First-principles data

When Ra2ZrO4 (P21/c) is calculated with HSE, the volume is 21 Å³/atom. When zinc-blende beryllium sulfide (#216) is calculated with diffusion Monte Carlo on cohesion (with LDA's fixed nodes, against r2SCAN), the correction by diffusion Monte Carlo to the cohesive energy is -0.18 eV per atom. When CsMnIrH6 (P213) is calculated with r²SCAN, the density is 5.24 g/cm³, the energy above competing phases is -51 meV/atom and the cohesive energy is 3.11 eV/atom. We ran the RPA on formation and cohesion (on r2SCAN's orbitals) on OSSi (#24) and found that its formation energy by the RPA is -1.81 eV per atom and its cohesive energy by the RPA is 5.02 eV per atom. We ran r2SCAN+rVV10 on hexagonal palladium monotelluride and found that its formation energy is -0.4 eV/atom. Experimentally, it has a formation enthalpy of -39 kJ/mol (298 K). We ran r²SCAN on Gd2SiO5 (P21/c) and found that its calculated band gap is 4.8 eV. Experiment gives it a band gap of 5.95 eV. When NaCoC (Cmce) is calculated with r²SCAN, the formation energy is 0.3 eV/atom. When CaI<sub>4</sub>Li<sub>4</sub>Te (#12) is calculated with r²SCAN, the formation energy is -1.4 eV/atom. We ran r²SCAN on BIrMn (#62) and found that its volume is 12 Å³/atom. We ran r²SCAN on ZrFe5Ge (P4/nmm) and found that its density is 7.58 g/cm³, its energy above competing phases is 30 meV/atom, its cohesive energy is 4.93 eV/atom and its states at Fermi level is 0.61 per eV per atom. We ran r2SCAN+U+rVV10 on O<sub>2</sub>SnTi (#36) and found that its formation energy is -2.4 eV/atom. We ran r2SCAN+U on LaTi15O24 (R-3) and found that its volume is 11 Å³/atom.